Calculations on NaHf2Cl6 [P-31m] with v2-sregTM yield a density of states within about 0.2 eV of the Fermi level of 0.860 states/eV per atom.
Calculations on Al4N2AsBi [P3m1, #156] (at a pressure of 10 GPa) with MS2 yield a density of states within about 0.2 eV of the Fermi level of 0.219 states/eV per atom.
With PBEsol, we obtain for Mn2AlB2 MAB phase ((100) in-plane biaxial strain of +2.4%, no out-of-plane cell relaxation) a density of states within about 0.2 eV of the Fermi level of 0.539 states/eV per atom, a spin polarisation near the Fermi level of 44.69 %, a largest spin moment on one atom of 0.491 μB, an energy relative to the unstrained cell of 14.28 meV/atom and a mean in-plane stress, positive in tension of 10.31 GPa. Experimentally, unstrained Mn2AlB2 (Cmmm) has an ordered moment of 0.71 μB (for Mn, 1.6 K, neutron powder diffraction).
Calculations on Ta4Pd3Au [Pm, #6] with r²SCAN yield a density of states within about 0.2 eV of the Fermi level of 0.656 states/eV per atom.
With HSE06, we obtain for Mg3Y2CuAu [Amm2, #38] a density of states within about 0.2 eV of the Fermi level of 0.428 states/eV per atom.
With AM05, we obtain for Mn3Fe2Pd [P3m1, #156] (remark: not the ground state) a density of states within about 0.2 eV of the Fermi level of 1.298 states/eV per atom, a spin polarisation near the Fermi level of -34.02 % and a largest spin moment on one atom of 3.529 μB.
Calculations on Nb3Sb2 [R-3m, #166] with r²SCAN yield a density of states within about 0.2 eV of the Fermi level of 0.645 states/eV per atom.
With rVV10, we obtain for Au2WSe [R-3m] a density of states within about 0.2 eV of the Fermi level of 1.318 states/eV per atom and a mean Fermi velocity of 2.464 10⁵ m/s.
With LAK, we obtain for Mg6BiSbN [F-43m] (+2% biaxial strain in the (001) plane) a density of states within about 0.2 eV of the Fermi level of 0.369 states/eV per atom.
With TM, we obtain for BaCu [Pnma, #62] a density of states within about 0.2 eV of the Fermi level of 0.664 states/eV per atom.
With rMS-RPBEl, we obtain for Zr4MoN5 [R-3m] a density of states within about 0.2 eV of the Fermi level of 0.451 states/eV per atom.
Calculations on Ti2CoPtSi2 [R3m, #160] (at the lattice parameters of Ti2CoNiSi2) with MN15-L yield a density of states within about 0.2 eV of the Fermi level of 0.500 states/eV per atom.
Calculations on IrCo2Cu2Al [Imm2, #44] with vdW-DF yield a density of states within about 0.2 eV of the Fermi level of 1.015 states/eV per atom, a spin polarisation near the Fermi level of -46.28 % and a largest spin moment on one atom of 1.357 μB.
Calculations on AlNi7 [P2/m, #10] with PBEsol yield a density of states within about 0.2 eV of the Fermi level of 1.476 states/eV per atom, a spin polarisation near the Fermi level of -60.92 % and a largest spin moment on one atom of 0.535 μB.
With WC, we obtain for HgTe [P63/mmc, #194] a density of states within about 0.2 eV of the Fermi level of 0.537 states/eV per atom and a mean Fermi velocity of 3.365 10⁵ m/s.
Calculations on HfTi2N2 [Immm] with LDA yield a density of states within about 0.2 eV of the Fermi level of 0.399 states/eV per atom.
Calculations on Ti2InN MAX phase with HSE06 yield a density of states within about 0.2 eV of the Fermi level of 0.399 states/eV per atom.
Calculations on In2GaSbN4 [Amm2, #38] with HSE06 yield a density of states within about 0.2 eV of the Fermi level of 0.059 states/eV per atom.
Calculations on Ba2WAlO6 [Fm-3m, #225] with LDA yield a density of states within about 0.2 eV of the Fermi level of 0.445 states/eV per atom.
Calculations on AuMnO2 [R-3m, #166] (at the lattice parameters of AuCoO2) with PBEsol yield a density of states within about 0.2 eV of the Fermi level of 0.512 states/eV per atom, a mean Fermi velocity of 2.329 10⁵ m/s, a spin polarisation near the Fermi level of -74.44 % and a largest spin moment on one atom of 2.030 μB.
With PBEsol, we obtain for Fe3Ni5 [P4/mmm, #123] (at the lattice parameters of Pt3Ni5) a density of states within about 0.2 eV of the Fermi level of 0.970 states/eV per atom, a spin polarisation near the Fermi level of -61.22 %, a largest spin moment on one atom of 2.780 μB, a magnetocrystalline anisotropy (positive for an easy axis) of -0.039 meV/atom, a magnetocrystalline anisotropy per volume (positive for an easy axis) of -0.512 MJ/m³ and an orbital moment of the most magnetic element of 0.064 μB.
Calculations on MnPt7 [Cmmm, #65] ((001)-plane biaxial strain: +0.75%) with r²SCAN yield a density of states within about 0.2 eV of the Fermi level of 1.010 states/eV per atom, a spin polarisation near the Fermi level of 13.10 % and a largest spin moment on one atom of 3.934 μB.
Calculations on TaMoCo5Ni [P4/mmm, #123] with LDA yield a density of states within about 0.2 eV of the Fermi level of 0.853 states/eV per atom and a largest spin moment on one atom of 0.000 μB.
With HSE12, we obtain for Mn2CoGe [P4/mmm, #123] ((001)-plane biaxial strain: -1.5%) (remark: doubtful: it relaxed to a cell whose proportions differ from the given one's by over 8%) a density of states within about 0.2 eV of the Fermi level of 0.204 states/eV per atom, a spin polarisation near the Fermi level of 12.39 %, a largest spin moment on one atom of 4.321 μB, an energy relative to the unstrained cell of 3.530 meV/atom and a mean in-plane stress, positive in tension of -2.486 GPa.
Calculations on LiRuC2O6 [R-3] with WC yield a density of states within about 0.2 eV of the Fermi level of 0.443 states/eV per atom, a spin polarisation near the Fermi level of -98.92 % and a largest spin moment on one atom of 0.788 μB.
With rev-vdW-DF2, we obtain for Cr3Cu [Cmmm, #65] a density of states within about 0.2 eV of the Fermi level of 0.842 states/eV per atom and a mean Fermi velocity of 3.689 10⁵ m/s.
Calculations on TaNb3Mo3Al [R3, #146] ((11-20) in-plane biaxial strain of +1.5%, no out-of-plane cell relaxation) with PBEsol yield a density of states within about 0.2 eV of the Fermi level of 0.623 states/eV per atom, an energy relative to the unstrained cell of 9.858 meV/atom and a mean in-plane stress, positive in tension of 6.725 GPa.
Calculations on Ni4SnSb [P4mm, #99] (shear strain of +4.5% between the [001] and [110] directions) with PBEsol yield a density of states within about 0.2 eV of the Fermi level of 0.689 states/eV per atom, an energy relative to the unstrained cell of 4.149 meV/atom and a shear stress of 2.022 GPa.
Calculations on V4AuAlSi2 [P-6m2, #187] with OFR2 yield a density of states within about 0.2 eV of the Fermi level of 0.748 states/eV per atom.
Calculations on Co3Ni2Cu [P4mm] with r²SCAN yield a density of states within about 0.2 eV of the Fermi level of 0.756 states/eV per atom, a spin polarisation near the Fermi level of -66.50 % and a largest spin moment on one atom of 1.989 μB.
With PBEsol, we obtain for D019 Fe3Ge a density of states within about 0.2 eV of the Fermi level of 0.721 states/eV per atom, a spin polarisation near the Fermi level of -27.84 %, a largest spin moment on one atom of 2.079 μB, a magnetocrystalline anisotropy (positive for an easy axis) of -0.010 meV/atom, a magnetocrystalline anisotropy per volume (positive for an easy axis) of -0.140 MJ/m³ and an orbital moment of the most magnetic element of 0.050 μB. Measurements on Fe3Ge (P63/mmc) find an ordered moment of 2 μB (hexagonal kagome, Mn3Sn type, for Fe).
With r2SCAN+SOC, we obtain for CeGa [R-3m, #166] a density of states within about 0.2 eV of the Fermi level of 1.082 states/eV per atom.